Calculations on BiO(IO3) (Pca21) with LDA yield a unit cell dimension a of 5.519 Å, a b-axis lattice constant of 10.875 Å and a lattice parameter c of 5.611 Å. Experiment gives it a = 5.658, b = 11.039, c = 5.748 Å (296 K, diffraction, on the paper's own axes).
Calculations on phenakite-type Li2BeF4 with r²SCAN+D4 yield a unit cell dimension a of 13.222 Å and a lattice parameter c of 8.839 Å. As measured, it has a = 13.281, c = 8.888 Å (X-ray diffraction).
Calculations on beta-Ti3Au (Pm-3n) with r²SCAN-L yield a unit cell dimension a of 5.099 Å. In the lab, it shows a = 5.089 Å (A15).
With r²SCAN0, we obtain for NaBrO3 (P213) a unit cell dimension a of 6.630 Å. As measured, it has a = 6.72 Å (G0_1 (NaClO3 type), diffraction).